First-principles data

CuMoF6 (R-3, #148) by r2SCAN -> DOS near E_F (about ±0.2 eV) 0.532 states/eV per atom, spin polarization ratio near the Fermi energy 100 %, largest local magnetic moment (spin contribution) 1.391 μB
SnGeS3 (P-31m) by HSE06 (remark: doubtful: it includes the strain energy of another functional's geometry) -> E_f -0.2 eV per atom
ZrNb2MoGe4 (R-3m, #166) by r2SCAN -> theoretical density 7.972 g/cm³, average nearest-neighbor distance ⟨d_NN⟩ 2.664 Å, length of lattice vector a 4.312 Å, lattice constant c 25.75 Å, mean distance between the germanium site and the 6 closest atoms 2.719 Å
KHgSe (C2/m, #12), on the lattice of KHgS by PBEsol -> average nearest-neighbor distance ⟨d_NN⟩ 2.852 Å, mean distance between the selenium site and the 7 closest atoms 3.000 Å
C16F8I2 (P2_1/c, #14) by r2SCAN+D3(BJ)-ATM -> calculated band gap 2.3 eV
Cs2NaMnH6 (P-3m1, #164), spins parallel by PBEsol+SOC -> magnetization M 0.2 μB/atom
BaNbSb2 (R-3m, #166) by OFR2 -> DOS near E_F (about ±0.2 eV) 0.796 states/eV per atom, mean Fermi velocity ⟨v_F⟩ 2.705 10⁵ m/s
C4H4N6S2 (C2/c, #15), at 8 GPa by rVV10 -> cell volume per atom 9 Å^3/atom; vs experiment: C4H4N6S2 (C2/c) at ambient pressure: volume = 11.82 Å³/atom (293 K, diffraction)
PdNb2Te6 (C2/m, #12), -1.5% uniaxial strain along [010] by r2SCAN+rVV10 -> longest Pd–neighbour distance in the first coordination sphere 2.644 Å, mean lateral strain ε_lat 0.334 %
C6H8N2O2 (P21/c), at 4 GPa by OFR2 -> directionally averaged hole effective mass (harmonic mean) 2.043 m_0
VMn3Te8 (R-3m, #166) by rev-vdW-DF2 -> theoretical density 6.642 g/cm³, average nearest-neighbor distance ⟨d_NN⟩ 2.674 Å, length of lattice vector a 7.476 Å, lattice constant c 19.16 Å, mean distance between the vanadium site and the 6 closest atoms 2.695 Å
Sr2Mg2ZnCu3Si4 (Cm, #8) by WC -> cell volume per atom 18 Å^3/atom
VSn2S5Se (P3m1, #156) by rev-vdW-DF2 -> theoretical density 4.485 g/cm³, average nearest-neighbor distance ⟨d_NN⟩ 2.531 Å, length of lattice vector a 3.585 Å, lattice constant c 17.55 Å, mean distance between the vanadium site and the 6 closest atoms 2.489 Å
Cu4Ni2SiGeO10 (Cm, #8), +1.5% uniaxial strain along [001] by PBEsol (remark: doubtful: two programs disagree under PBEsol) -> magnetization M 0.2 μB/atom
Ga2BN3 (Imm2) by GW (G₀W₀@HSE06) -> calculated minimum direct energy gap 4.623 eV
Cr5NiTe8 (P2/m, #10) by HSE06 (remark: doubtful) -> largest local magnetic moment (spin contribution) 3.660 μB
HgPbZnCdS4 (Cm, #8) by PBEsol+D3(BJ) -> calculated band gap 1.3 eV
Sr2AgSb (Fm-3m, #225) by r2SCAN -> E_f -0.8 eV per atom
MgCdHgTe3 (C222_1, #20) by SG4 (remark: without LO-TO splitting) -> highest phonon wavenumber at q = 0 (without LO–TO splitting) 254 1/cm
La2NiHfO6 (R-3, #148) by r2SCAN+rVV10 (remark: not the ground state) -> largest local magnetic moment (spin contribution) 1.687 μB
IrGe (Pnma, #62), at 6 GPa by PET-OMAD-S (machine-learned potential) -> cell volume per atom 15 Å^3/atom; vs experiment: IrGe (Pnma) at ambient pressure: volume = 15.37 Å³/atom (diffraction)
CaCoSb2 (P4/nmm, #129), at 4 GPa by PBEsol -> magnetization M 0.1 μB/atom
Rb3Cs3Cd6AsP5 (P31m, #157) by PET-OMat-S (machine-learned potential) -> elastic stiffness constant C44 10.75 GPa, Voigt-Reuss-Hill Poisson ratio ν_VRH 0.220, longitudinal sound speed in the polycrystalline material 3.258 km s⁻¹, v_t (polycrystal) 1.952 km s⁻¹, θ_D from elastic constants 200.6 K
Nb3Co3Cu4 (P3m1, #156) by PBEsol -> theoretical density 8.934 g/cm³, average nearest-neighbor distance ⟨d_NN⟩ 2.541 Å, length of lattice vector a 2.649 Å, lattice constant c 21.71 Å, mean distance between the niobium site and the 12 closest atoms 2.712 Å
Ta3NbW2C3 (P3m1, #156), P3m1 order with 0% unlike pairs by r2SCAN -> DOS near E_F (about ±0.4 eV) 0.337 states/eV per atom
BiTlF6 (Fm-3m, #225), +1.2% uniaxial strain along [001] by AM05 -> calculated minimum direct energy gap 2.883 eV
Mg3HgZn2S6 (Cm, #8) by PET-OMAD-S (machine-learned potential) -> Voigt–Reuss–Hill shear modulus 19.69 GPa, E_Hill 53.42 GPa, Voigt-Reuss-Hill Poisson ratio ν_VRH 0.356, longitudinal sound speed in the polycrystalline material 4.828 km s⁻¹, v_t (polycrystal) 2.281 km s⁻¹, θ_D from elastic constants 273.5 K
Ti4NiAg (P4/mmm) by r2SCAN -> calculated band gap 0.0 eV
K2NaLaF6 (P4/mcc, #124) by BLYP+D3 -> E_f -3.6 eV per atom
Heusler ZrCo2Al by rev-vdW-DF2+SOC -> magnetization M 0.2 μB/atom; vs experiment: saturation moment per atom = 0.152 μB (L2_1)
MoN (Pnma, #62), -2.4% uniaxial strain along [001] by PBEsol+DMFT -> largest long-lived d-shell local moment in the paramagnetic state 0.080 μB, maximum short-time (τ = 0) d-shell moment 1.653 μB, m*/m_band 1.120
PbSn2HgS4 (Cmmm, #65) by LDA -> DOS near E_F (about ±0.2 eV) 0.144 states/eV per atom